Computed values

crystal, space group, system, functional, remark, result, observed
Sr2BaBN3, P4/mmm, -, r2SCAN meta-GGA, -, mean atomic volume 19 A^3/atom, -
BaAg2MnTe4, I222, -, r2SCAN meta-GGA, -, magnetization M 0.5 μ_B/atom, -
TaRu2In, Fm-3m, +6.75% shear strain between [110] and [001], OFR2, "doubtful: the average over energy may be far from the value at the Fermi level itself, and can even change the other way", electronic DOS in a window of about ±0.2 eV centered on the Fermi energy 0.119 states/eV per atom, -
In3AlSb4, Amm2, -, B3LYP, -, computed Eg (direct) 0.948 eV, -
SiO2, Ia-3d, -1.5% biaxial strain parallel to (111), r2SCAN meta-GGA, -, computed Eg (direct) 6.442 eV, "unstrained SiO2 (P42/mnm): optical gap = 8.75 eV (single crystal, 290 K, optical absorption threshold)"
MgGeO3, P21/m, -, DFT-LDA, -, computed band gap 3.3 eV, "MgGeO3 (Pbca): optical gap = 5.68 eV (polycrystal, 295 K, diffuse reflectance)"
AgHg2GaTe4, I-42m, -2.25% biaxial strain in the (001) plane, HSE06 hybrid DFT, -, computed band gap 0.5 eV, -
ZrFePd2, I4/mmm, -, r2SCAN meta-GGA, -, formation energy from the elements -0.5 eV atom⁻¹, -
Ag2Te2S, C2/m, -1.5% uniaxial strain along [010], r2SCAN meta-GGA, -, a 17.56 Å; b 4.261 Å; c lattice constant 7.282 Å; density ρ 6.135 g/cc; average distance from each atom to its closest neighbor 2.557 Å; distance from sulfur to the closest atom in its first coordination shell 2.429 Å, -
BaEu4Y4, I4/mmm, -, DFT (PBEsol), -, mean atomic volume 35 A^3/atom, -
CsTlF2, Amm2, -, optB88-vdW, doubtful: it relaxed to a cell whose proportions differ from the given one's by over 8%, formation energy from the elements -2.4 eV atom⁻¹, -
δ-TiH2, Fm-3m, +1% uniaxial strain along [110], LAK, -, mean atomic volume 7 A^3/atom, unstrained TiH2 (Fm-3m): volume = 7.42 Å³/atom (diffraction)